First-principles data

Compound; Symmetry; System; Functional; Volume [Å³/atom]; measured
4Hb-TaSe2; P6_3/mmc, No. 194; under biaxial strain of -1.2% in the (10-10) plane; rev-vdW-DF2; 21.3; unstrained TaSe2 (P63/mmc): volume = 21.75 Å³/atom (diffraction)
C22H17N; C2, No. 5; P = 3 GPa; r2SCAN+D3(BJ); 8.1; C22H17N (C2) at ambient pressure: volume = 9.67 Å³/atom (133 K, diffraction)